Calculated properties

| compound | space group | system | functional | remark | result | expt. |
|---|---|---|---|---|---|---|
| Si | C2/m, No. 12 | - | DFT (LDA) | - | calculated E_gap 0.16 eV | Si (α): band gap 1.1 eV |
| Ni4S5F3 | Imm2 | - | DFT-r2SCAN | doubtful | magnetic moment 0.25 μ_B/atom | - |
| Ag3Cl2Br | Immm | - | DFT-PBEsol | - | calculated E_gap 0.61 eV | - |
| ordered Mg0.375Zn0.625O | Cm, No. 8 | ε_biax = -1.5% in the (100) plane | DFT-PBEsol | - | calculated E_gap 1.44 eV | - |
| BaNb4V2O16 | Amm2 | - | PBE+U | - | volume 13.3 A^3/atom | - |
| CsLuC2O6 | C2/c, No. 15 | 5 GPa | DFT-PBEsol | - | volume 12.7 A^3/atom | - |
| Zr3TiZnAl3 | Pm, No. 6 | - | DFT-PBE | - | density ρ 5.277 g cm⁻³; ⟨d_NN⟩ 2.884 angstrom; unit-cell parameter a 5.988 angstrom; b lattice parameter 3.005 angstrom; lattice constant c 8.183 angstrom; cell angle beta (conventional cell) 90.15 deg | - |
| Ti2PtPdSi2 | Pmn2_1, No. 31 | ε = +2.4% along [001], all other strain components zero | DFT-r2SCAN | - | strain energy 8.617 meV per atom; stress along the uniaxial loading direction (positive for tension) 7.804 GPa | - |
| Cu2Al2SbPCl2 | C2, No. 5 | ε_biax = +1.6% in the (100) plane | DFT-PBE | - | strain energy 3.104 meV per atom; mean in-plane stress σ_∥ (positive = tensile) 1.244 GPa | - |
| LiV2O4 | Fd-3m, No. 227 | - | DFT-PBEsol | - | unit-cell parameter a 8.148 angstrom; density ρ 4.244 g cm⁻³; ⟨d_NN⟩ 1.918 angstrom | a = 8.244 Å (295 K, diffraction) |
| SnGeSb4Te8 | Cm, No. 8 | under uniaxial strain of -1% in the [001] direction | PET-MAD-S 1.6 (machine-learned potential) | - | volume 33.9 A^3/atom | - |
| Eu2SrNi6As6 | Immm, No. 71 | - | PBE+U | - | magnetic moment 0.94 μ_B/atom | - |
| ordered Ta0.4Nb0.6C | R-3m, No. 166 | - | r2SCAN+D3(BJ)-ATM | - | N(E) within ~0.2 eV of E_F 0.339 states/eV per atom | - |
| Sr2RuO2S2 | Imm2, No. 44 | ε_biax = -1% in the (001) plane | DFT-r2SCAN | doubtful: the average over energy may be far from the value at the Fermi level itself, and can even change the other way | N(E) within ~0.2 eV of E_F 0.387 states/eV per atom | - |
| LuCuPI | P3m1 | - | mBJ | - | calculated E_gap 2.08 eV | - |
| cubic BP | - | - | WC | - | calculated smallest direct gap 3.408 eV | BP (F-43m): smallest direct gap 4.25 eV (film, photo- and electroreflectance) |